[GAM] In₄AlP₄Sb in Imm2 (remark: without LO-TO splitting): highest phonon wavenumber at q = 0 (without LO–TO splitting) = 382 cm-1
[HSE06] W2GaC in P63/mmc (remark: without LO-TO splitting): highest phonon wavenumber at q = 0 (without LO–TO splitting) = 654 cm-1
[PBEsol] La₂LuSn₂ in Immm (remark: without LO-TO splitting): highest phonon wavenumber at q = 0 (without LO–TO splitting) = 163 cm-1
[rVV10] Sn₂H₇N₃O₂ in P-1 (remark: without LO-TO splitting): highest phonon wavenumber at q = 0 (without LO–TO splitting) = 3329 cm-1
[PET-OMAD-S+D3(BJ) (machine-learned potential)] rhombohedral zinc orthogermanate, -3% uniaxial strain parallel to [0001] (remark: without LO-TO splitting): highest phonon wavenumber at q = 0 (without LO–TO splitting) = 788 cm-1 [measured: unstrained Zn2GeO4 (R-3): highest zone-centre phonon = 802 cm⁻¹ (micro-Raman)]
[HSE06] Y₂AsTe in R-3m (remark: without LO-TO splitting): highest phonon wavenumber at q = 0 (without LO–TO splitting) = 212 cm-1
[MEAM (force field)] Co₅Al₆ in Immm (remark: without LO-TO splitting): highest phonon wavenumber at q = 0 (without LO–TO splitting) = 610 cm-1
[LDA] Y₃Tl in Pm-3m, +1.5% equibiaxial strain in (111), other strain components zero (remark: without LO-TO splitting): highest phonon wavenumber at q = 0 (without LO–TO splitting) = 174 cm-1